First-principles data

Formula, Symmetry, Theory, Remark, Result, expt.
monoclinic AlGa₃P₂Sb₂, No. 6, PET-OMAD-S (machine-learned potential), -, GH 33.60 GPa; Hill Young's modulus EH 85.39 GPa; highest Γ-point phonon frequency of the simulation cell 385.0 cm⁻¹; ΔH_mix relative to Ga₂PSb (Pmn21) and Al₂PSb (Pmn21) -11.45 meV atom⁻¹; Voigt-Reuss-Hill Poisson ratio ν_VRH 0.271; Vickers hardness predicted by an empirical model 5.073 GPa, -
monoclinic Ge₃Si₄C₃, No. 8, PET-MAD-S 1.6 (machine-learned potential), -, GH 90.83 GPa; Hill Young's modulus EH 221.9 GPa; highest Γ-point phonon frequency of the simulation cell 774.6 cm⁻¹; Voigt-Reuss-Hill Poisson ratio ν_VRH 0.221; Vickers hardness predicted by an empirical model 13.72 GPa; polycrystalline P-wave velocity 7.696 km/s, -
monoclinic In₃GaAl₆As₆Sb₄, No. 5, PET-OMat-S+D3(BJ) (machine-learned potential), -, GH 29.20 GPa; Hill Young's modulus EH 75.04 GPa; highest Γ-point phonon frequency of the simulation cell 354.9 cm⁻¹; ΔH_mix relative to Ga₂Al₃As₃Sb₂ (I4̄m2) and In₂Al₃As₃Sb₂ (I4̄m2) 0.036 meV atom⁻¹; Voigt-Reuss-Hill Poisson ratio ν_VRH 0.285; Vickers hardness predicted by an empirical model 4.409 GPa, -
orthorhombic Rh₃Pb, No. 69, PET-MAD-S 1.6 (machine-learned potential), -, GH 65.26 GPa; Hill Young's modulus EH 175.5 GPa; Voigt-Reuss-Hill Poisson ratio ν_VRH 0.344; polycrystalline P-wave velocity 4.497 km/s; S-wave velocity of the polycrystalline material 2.191 km/s; Debye temperature from elastic wave velocities 292.3 K, -
monoclinic TiPtS₃Se, No. 8, MACE-MPA-0+D3(BJ) (machine-learned potential), -, GH 23.19 GPa; Hill Young's modulus EH 58.94 GPa; Voigt-Reuss-Hill Poisson ratio ν_VRH 0.271, -
VNi4Ga, P-1, PET-OMat-S (machine-learned potential), -, GH 64.18 GPa; Hill Young's modulus EH 172.2 GPa; Voigt-Reuss-Hill Poisson ratio ν_VRH 0.341; polycrystalline P-wave velocity 5.604 km/s; S-wave velocity of the polycrystalline material 2.752 km/s; Debye temperature from elastic wave velocities 406.3 K, -
AlVO4, C2/m, GGA-PBEsol, -, GH 83.90 GPa; Hill Young's modulus EH 216.9 GPa; Voigt-Reuss-Hill Poisson ratio ν_VRH 0.292; polycrystalline P-wave velocity 8.794 km/s; S-wave velocity of the polycrystalline material 4.764 km/s, -
trigonal PdAu₃Sn₆, No. 156, PET-OMat-S (machine-learned potential), -, GH 11.32 GPa; Hill Young's modulus EH 32.14 GPa; c11 79.48 GPa; c12 64.84 GPa; c13 55.07 GPa; c33 94.14 GPa, -
tetragonal Mo₂Ni, No. 140, MACE-MPA-0 (machine-learned potential), -, GH 35.43 GPa; Hill Young's modulus EH 101.5 GPa; c11 312.1 GPa; c12 243.6 GPa; c13 197.1 GPa; c33 343.2 GPa, -
monoclinic BaIn₂P₂, No. 12, r2SCAN meta-GGA, -, GH 34.30 GPa; Hill Young's modulus EH 84.68 GPa; Voigt-Reuss-Hill Poisson ratio ν_VRH 0.234; polycrystalline P-wave velocity 4.418 km/s; S-wave velocity of the polycrystalline material 2.602 km/s; Debye temperature from elastic wave velocities 282.3 K, -
hexagonal LaPdGa, No. 189, PET-OMat-S (machine-learned potential), -, GH 21.30 GPa; Hill Young's modulus EH 58.15 GPa; c11 94.14 GPa; c12 44.44 GPa; c13 76.81 GPa; c33 107.9 GPa, -
orthorhombic CaV₂B₆, No. 71, MACE-MPA-0 (machine-learned potential), -, GH 163.8 GPa; Hill Young's modulus EH 392.1 GPa; highest Γ-point phonon frequency of the simulation cell 777.4 cm⁻¹; Voigt-Reuss-Hill Poisson ratio ν_VRH 0.197; polycrystalline P-wave velocity 10.52 km/s; S-wave velocity of the polycrystalline material 6.463 km/s, -
cubic Nb₂MoCo, No. 225, SevenNet-l3i5 (machine-learned potential), -, GH 17.93 GPa; Hill Young's modulus EH 52.15 GPa; c11 209.4 GPa; c12 180.3 GPa; c44 20.66 GPa; Voigt-Reuss-Hill Poisson ratio ν_VRH 0.454, -
triclinic Ba₄Cu₄TeSSe₄, No. 2, PET-OMat-S+D3(BJ) (machine-learned potential), -, GH 20.11 GPa; Hill Young's modulus EH 53.04 GPa; highest Γ-point phonon frequency of the simulation cell 274.5 cm⁻¹; Voigt-Reuss-Hill Poisson ratio ν_VRH 0.319; polycrystalline P-wave velocity 3.535 km/s; S-wave velocity of the polycrystalline material 1.822 km/s, -
tetragonal V₃CoNi₂, No. 123, PET-OMat-S (machine-learned potential), -, GH 80.68 GPa; Hill Young's modulus EH 213.3 GPa; c11 356.2 GPa; c12 98.97 GPa; c13 137.4 GPa; c33 336.2 GPa, -
rhombohedral WS₂, -, GFN1-xTB (tight binding), doubtful: it relaxed to a cell whose proportions differ from the given one's by over 8%, GH 38.63 GPa; Hill Young's modulus EH 96.01 GPa; c11 207.1 GPa; c12 39.95 GPa; c13 15.36 GPa; c33 75.89 GPa, WS2 (P63/mmc): Young's modulus = 302.4 GPa (monolayer)
monoclinic Cu₄Zn₂Sn₂SeS₃Te₄, No. 8, PET-MAD-S 1.6 (machine-learned potential), -, GH 24.01 GPa; Hill Young's modulus EH 63.29 GPa; highest Γ-point phonon frequency of the simulation cell 283.7 cm⁻¹; ΔH_mix relative to Cu₂ZnSnSe₂Te₂ (Fmm2) and Cu₂ZnSnS₂Te₂ (Fmm2) 0.323 meV atom⁻¹; Voigt-Reuss-Hill Poisson ratio ν_VRH 0.318; polycrystalline P-wave velocity 4.029 km/s, -
orthorhombic WCoGe, No. 62, MACE-MPA-0 (machine-learned potential), -, GH 72.41 GPa; Hill Young's modulus EH 197.3 GPa; highest Γ-point phonon frequency of the simulation cell 283.5 cm⁻¹; Voigt-Reuss-Hill Poisson ratio ν_VRH 0.362; polycrystalline P-wave velocity 5.047 km/s; S-wave velocity of the polycrystalline material 2.346 km/s, -
hexagonal KICl₂, No. 194, SevenNet-0 (machine-learned potential), doubtful: it relaxed to a cell whose proportions differ from the given one's by over 8%, GH 1.24 GPa; Hill Young's modulus EH 3.58 GPa; c11 10.38 GPa; c12 7.77 GPa; c13 12.11 GPa; c33 26.76 GPa, -
hexagonal SrRuO₃, No. 194, SevenNet-l3i5 (machine-learned potential), -, GH 34.97 GPa; Hill Young's modulus EH 95.84 GPa; c11 176.2 GPa; c12 98.44 GPa; c13 87.89 GPa; c33 208.2 GPa, "SrRuO3 (Pnma): shear modulus = 60.1 GPa (sound velocities), Young's modulus = 161 GPa (sound velocities)"
tetragonal Sc₅CoNi₄, No. 123, MACE-MPA-0 (machine-learned potential), -, GH 47.41 GPa; Hill Young's modulus EH 124.6 GPa; c11 189.6 GPa; c12 71.02 GPa; c13 73.20 GPa; c33 188.6 GPa, -
monoclinic BiSb₃SeTe₅, No. 8, PET-OMAD-S+D3(BJ) (machine-learned potential), -, GH 20.98 GPa; Hill Young's modulus EH 54.66 GPa; Voigt-Reuss-Hill Poisson ratio ν_VRH 0.303, -
Pd2Ni3GeSi3, Amm2, PET-OMat-S (machine-learned potential), -, GH 37.81 GPa; Hill Young's modulus EH 104.8 GPa; Voigt-Reuss-Hill Poisson ratio ν_VRH 0.387; polycrystalline P-wave velocity 5.178 km/s; S-wave velocity of the polycrystalline material 2.227 km/s; Debye temperature from elastic wave velocities 316.9 K, -
hexagonal Ti₂W₂AlC₃, No. 186, PET-MAD-S 1.6 (machine-learned potential), -, GH 127.2 GPa; Hill Young's modulus EH 314.6 GPa; c11 347.8 GPa; c12 109.4 GPa; c13 135.2 GPa; c33 337.0 GPa, -